Crystal  Symmetry  System  Theory  Remark  Result  experiment
NbVNi6  C2/m  -  MS2  -  theoretical band gap 0.00 eV  -
LiNi3Cu3Sn  Amm2  ε_biax = -2.4% in the (100) plane  r2SCAN meta-GGA  -  electronic DOS in a window of about ±0.2 eV centered on the Fermi energy 0.446 states/eV per atom; E_strain 13.35 meV atom⁻¹; average in-plane stress (σ_xx + σ_yy)/2 (tensile > 0) -7.641 GPa  -
RuCu  P4/mmm  -  revPBE  -  volume 13.4 Å3/atom  -
tetragonal barium titanate  -  P = 4 GPa  DFT (PBEsol)  -  lattice parameter a 3.938 Å; lattice parameter c 3.970 Å; ρ 6.289 g/cm3; ⟨d_NN⟩ 2.092 Å; shortest Ba–neighbor distance in the first coordination shell 2.763 Å; distance from Ba to its farthest first-shell neighbor 2.829 Å  BaTiO3 (ferroelectric tetragonal perovskite, P4mm) at ambient pressure: a = 3.992, c = 4.036 Å (300 K); BaTiO3 (tetragonal, P4mm) at ambient pressure: density = 6.02 g/cm³ (calculated from crystal structure)
Bi5SbSe6  P3m1  [1-100]–[0001] shear strain: +2.25%  PET-OMat-S+D3(BJ) (machine-learned potential)  -  E_strain 1.250 meV atom⁻¹; shear stress 0.645 GPa  -
germanium telluride  F-43m  -  DFT (PBE)  -  volume 39.2 Å3/atom  GeTe (Fm-3m): volume = 27.27 Å³/atom (diffraction)
Co3PdB2  Fmm2  [001] axis strained uniaxially by +3%  DFT (PBEsol)  -  electronic DOS in a window of about ±0.2 eV centered on the Fermi energy 1.196 states/eV per atom; spin polarization ratio near the Fermi energy -54.92 %; max. atomic spin moment m_s 0.977 μ_B; E_strain 5.700 meV atom⁻¹; applied uniaxial stress (σ > 0 for tension) 6.211 GPa  -
HfOsSi  P-62m  [11-20] axis strained uniaxially by -2.4%  DFT (PBEsol)  -  E_strain 9.244 meV atom⁻¹; applied uniaxial stress (σ > 0 for tension) -7.995 GPa  -
Hf3V3Al6C10  P-3m1  ε_biax = -2.25% in the (0001) plane  MACE-MPA-0 (machine-learned potential)  -  volume 10.8 Å3/atom  -
Co3Ag  P-6m2  -  DFT-LDA  doubtful: it includes the strain energy of another functional's geometry  ΔH_f 0.28 eV per atom  -
InAlN2  P-6m2  keeping the ScAlN2 lattice  DFT-LDA  -  theoretical direct gap E_g,dir 2.084 eV  Al0.5In0.5N (alloy, wurtzite, P63mc): optical gap = 2.56 eV (film, sputtered on sapphire, degenerate n-type 10^20-10^21 cm-3, Burstein-Moss shifted)
InGaN2  P3m1  ε_biax = +2% in the (10-10) plane  HSE06@PBE  -  theoretical direct gap E_g,dir 1.026 eV  In0.5Ga0.5N (alloy, wurtzite, P63mc): band gap = 1.75 eV (film, 295 K, optical absorption)
MoReTe4  P-6m2  -  DFT (PBE)  doubtful  magnetic moment 0.10 μ_B/atom  -
WN  P63/mmc  -  DFT (PBEsol)  -  bulk modulus K 393 GPa  WN (P-6m2): bulk modulus = 383 GPa
Si5C3Ge2  Cm  [001] axis strained uniaxially by +3.6%  DFT (PBEsol)  doubtful  E_strain 8.331 meV atom⁻¹  -
Bi2Sb2S3Te3  R3m  ε_biax = +1% in the (001) plane  PBE+D3(BJ)  -  lattice parameter a 4.176 Å; lattice parameter c 56.46 Å; ρ 6.660 g/cm3; ⟨d_NN⟩ 2.921 Å; shortest Bi–neighbor distance in the first coordination shell 2.776 Å; distance from Bi to its farthest first-shell neighbor 3.036 Å  -